Compound; Symmetry; Case; Theory; Remark; Result; experimental value
monoclinic titanium tantalum oxide Ti3TaO8; P2/m; lattice fixed to that of Ti3VO8; DFT (PBE); -; "mean nearest-neighbour distance 1.948 Å; average nearest-neighbor distance at the 6-coordinate Ta site 1.992 Å"; -
monoclinic Ge4SSe2Te; Pm; (001) in-plane biaxial strain of +2.25%; DFT-LDA; -; calculated minimum vertical band gap 0.802 eV; -
rhombohedral yttrium aluminum oxide Y3AlO6; R3; -2.4% axial strain in the [11-20] direction; PET-MAD-S 1.6 (machine-learned potential); -; volume 13 A^3/atom; -
tetragonal calcium mercury bismuth fluoride CaHgBiF; P4/nmm; -; DFT (PBEsol); -; calculated Eg 0.0 eV; -
pyrochlore cadmium pyrotantalate; -; (001) in-plane biaxial strain of +3%; CHGNet 0.3.0 (machine-learned potential); -; "energy relative to the unstrained structure 18.38 meV/atom; average of the two in-plane principal stresses (tension taken as positive) 7.206 GPa"; -
orthorhombic In3NAs2; Imm2; -; DFT (PBEsol); -; maximum distance from As to its first-shell neighbors 2.638 Å; -
rutile tungsten dioxide; P42/mnm; -; PET-OMAD-S (machine-learned potential); -; "Hill-averaged shear modulus GH 134.3 GPa; Hill Young's modulus EH 348.3 GPa; second-order elastic constant C11 394.5 GPa; second-order elastic constant C12 305.0 GPa; second-order elastic constant C13 166.7 GPa; second-order elastic constant C33 500.3 GPa"; -
orthorhombic In3P2As; Imm2; -; DFT (PBE); -; θD from the mean sound velocity 268.7 K; -
tetragonal germanium dioxide; -; -; DFT (PBEsol); -; calculated minimum vertical band gap 1.559 eV; band gap 4.6 eV (rutile, single crystal, spectroscopic ellipsometry)
tetragonal Fe7Co4Mn3 intermetallic; P4/mmm; -; PET-OMat-S (machine-learned potential); -; volume 11 A^3/atom; -
TiVCSn; P3m1; at 12 GPa; DFT (PBE); -; magnetic moment 0.1 Bohr magnetons per atom; -
trigonal Sr2GeMnO6; P-3m1; pressure: 4.5 GPa; DFT (PBE); not the ground state; magnetic moment 0.3 Bohr magnetons per atom; -
chalcopyrite zinc silicon phosphide; I-42d; -; DFT (PBE); -; calculated minimum vertical band gap 1.283 eV; smallest direct gap 2.98 eV (chalcopyrite, A transition, pseudodirect material)
KNbO3; P4mm; -; HSE06 hybrid DFT; -; calculated Eg 2.9 eV; -
cubic MgPt intermetallic; P213; (001) in-plane biaxial strain of -0.5%; SevenNet-l3i5 (machine-learned potential); -; "energy relative to the unstrained structure 0.233 meV/atom; average of the two in-plane principal stresses (tension taken as positive) -0.461 GPa"; -
δ-TaN; Fm-3m; -; AM05; -; DOS near EF (about ±0.2 eV) 0.409 states/eV per atom; -